DFT results

| formula | symmetry | system | lab value | method | result |
|---|---|---|---|---|---|
| Mg3Hf3NiPd5 | Cmm2 | at 16 GPa | - | PET-MAD-S 1.6 (machine-learned potential) | lowest optical phonon at the zone centre (negative if imaginary) 50.75 cm⁻¹ |
| PtTe | #166 | -1.2% uniaxial strain along [1-100] | unstrained PtTe (R-3m): band gap 0 eV (a metal, no gap) | HSE06+D3(BJ) | computed band gap 0.00 eV |
| ordered YSi₁.₅Ge₀.₅ | #20 | - | - | PBEsol | energy of formation -0.61 eV per atom |
| Hf₃TiCN₃ | #47 | - | - | PBEsol+DMFT | largest lasting moment of a d shell in the paramagnet 0.172 μB; largest instantaneous moment of a d shell 1.448 μB; mass enhancement of the quasiparticles 1.157 |